Computed values

Co2PbSn3 in Pn-3m, cubic
functional: DFT-PBEsol
remark: doubtful
density of states within about 0.4 eV of the Fermi level: 0.694 states/eV per atom

MnPd4Au in P-1
functional: HSE03
magnetic moment: 0.00 μB/atom

HgLi2Se3SiTe in Cc, monoclinic
functional: HLE16
electron effective mass: 0.21 m_e

As2BaMn2O in P4/mmm, tetragonal, magnetic configuration: parallel
functional: DFT (LDA)
density of states within about 0.4 eV of the Fermi level: 0.625 states/eV per atom
spin polarisation near the Fermi level: -28.54 %
largest spin moment on one atom: 2.980 μB

CHfTa2 in Cmmm, orthorhombic, uniaxial strain ∥ [100]: +2%
functional: DFT-PBEsol
volume: 15.9 Å³/atom

InSnTi in Cmcm, orthorhombic, lattice parameters set to ZrInSn values
functional: PBEsol+DMFT
calculated band gap: 0.00 eV

IrKS2 in P-3m1, trigonal
functional: DFT-PBEsol
calculated band gap: 1.21 eV

Ge3Pd2 in P63/mmc, hexagonal
functional: DFT-HSE06
volume: 17.5 Å³/atom

wurtzite-stannite Cu2GeHgS4, +2.25% (010) biaxial strain, out-of-plane dimension fixed
functional: DFT-HSE06
calculated band gap: 1.14 eV
measured: unstrained Cu2GeHgS4 (high-temperature orthorhombic, Pmn21): band gap 1.6 eV

C16H28CuN2O2 in C2/c, monoclinic, -0.75% biaxial strain parallel to (100)
functional: r2SCAN+D3(BJ)
volume: 8.5 Å³/atom
measured: unstrained C16H28CuN2O2 (C2/c): volume 9.14 Å³/atom (173 K, diffraction)

Hg2MgS6Zn3 in Pmm2, orthorhombic, pressurized to 2 GPa
functional: DFT-PBEsol
calculated band gap: 1.01 eV

CKN5O2 in Cc, monoclinic, -0.5% biaxial strain parallel to (001)
functional: DFT-HSE06
lattice constant a: 11.51 Å
lattice constant b: 5.185 Å
lattice constant c: 8.838 Å
density: 1.934 g/cm³
mean distance to the nearest neighbour: 1.455 Å
shortest distance from C to its first shell of neighbours: 1.326 Å

CaCrF6 in R-3, rhombohedral
functional: HSE12s
remark: doubtful: it relaxed to a cell whose proportions differ from the given one's by over 8%
magnetic moment: 0.25 μB/atom

C7H7IN2O in P-1
functional: r2SCAN+D3(BJ)
formation energy: -0.23 eV/atom

orthorhombic GeS in Pnma, +1.8% shear strain between [010] and [001]
functional: PBE0-1/3
calculated band gap: 2.90 eV
measured: unstrained GeS (orthorhombic layered, Pnma): band gap 1.69 eV (80 K, optical absorption)

C6H5I2N in P212121, orthorhombic, -1% biaxial strain parallel to (010)
functional: PBEsol+D3
hole mass (harmonic mean over directions): 5.583 m_e

Ca2GaPt2 in Immm, orthorhombic
functional: PET-OMat-S (machine-learned potential)
shear modulus (Hill average): 34.32 GPa
Young's modulus (Hill average): 90.16 GPa
Poisson's ratio (Hill average): 0.314
longitudinal speed of sound in a polycrystal: 3.906 km/s
transverse speed of sound in a polycrystal: 2.036 km/s
elastic Debye temperature: 243.3 K

MoNi2Ru3 in Amm2, orthorhombic
functional: OFR2
calculated band gap: 0.00 eV

Ba2GeSe4 in P21/m, monoclinic
functional: DFT-r2SCAN
calculated smallest direct gap: 1.898 eV

Co10FeNi in Pmm2, orthorhombic
functional: DFT-PBEsol
bulk modulus: 237 GPa

Al4CoNiW2 in P4mm, tetragonal
functional: vdW-DF3-opt1
calculated band gap: 0.00 eV

Mg4O7Zn3 in R-3m, rhombohedral
functional: MACE-MPA-0+D3(BJ) (machine-learned potential)
volume: 9.6 Å³/atom

CuEu in P63/mmc, hexagonal
functional: DFT-r2SCAN
density of states within about 0.2 eV of the Fermi level: 0.923 states/eV per atom
spin polarisation near the Fermi level: 47.04 %
shear modulus (Hill average): 14.35 GPa
Young's modulus (Hill average): 36.76 GPa
elastic constant C11: 62.94 GPa
elastic constant C12: 29.64 GPa

I2SSr2 in R-3m, rhombohedral
functional: DD-RSH-CAM
calculated smallest direct gap: 5.522 eV